Simulation summary

1. BaSr (Cmmm): GGA-PBEsol cell length a 4.792 Å, unit-cell edge length b 6.739 Å, lattice parameter c 6.744 Å, ρ 3.430 g/cc, mean nearest-neighbour distance 4.135 Å, minimum distance between any two atoms 4.135 Å
2. TiIrO4 (#65): GGA-PBEsol cell length a 6.415 Å, unit-cell edge length b 6.454 Å, lattice parameter c 3.065 Å
3. ordered Mg0.5Zn0.5O (#12): GGA-PBE cell length a 13.22 Å, unit-cell edge length b 3.043 Å, lattice parameter c 6.065 Å
4. IrPdSi2 (#31): GGA-PBEsol cell length a 3.498 Å, unit-cell edge length b 5.424 Å, lattice parameter c 6.035 Å
5. Mg2GeSiN4 (#4): GGA-PBEsol cell length a 5.393 Å, unit-cell edge length b 5.076 Å, lattice parameter c 6.555 Å
6. ordered In0.75Ga0.25Se (#8), Pb replacing Ga (Pb_Ga), (10-10)-oriented, in-plane biaxial strain of +1%, 1 of 4 sites doped: PBE+D3(BJ) cell length a 6.945 Å, unit-cell edge length b 4.005 Å, lattice parameter c 16.64 Å, ⟨d⟩ from the doped site to its 4 NNs 2.861 Å, relative change in volume per atom 1.515 %
7. Al3P2As (#8), S replacing P (S_P) (site 2 of 4), S doping level: 12.5%: GGA-PBE cell length a 20.48 Å, unit-cell edge length b 3.956 Å, lattice parameter c 6.819 Å, ⟨d⟩ from the doped site to its 4 NNs 2.466 Å, relative change in volume per atom -0.431 %
8. TlPbI3 (#63): GGA-PBE cell length a 4.695 Å, unit-cell edge length b 15.50 Å, lattice parameter c 11.99 Å, ρ 6.033 g/cc, mean nearest-neighbour distance 3.309 Å, mean separation ⟨d⟩ between thallium and its 8 closest neighbors 3.744 Å [experimental value: a = 4.622, b = 14.871, c = 11.814 Å (295 K, powder X-ray diffraction, on the paper's own axes), density 6.6 g/cm³ (measured density)]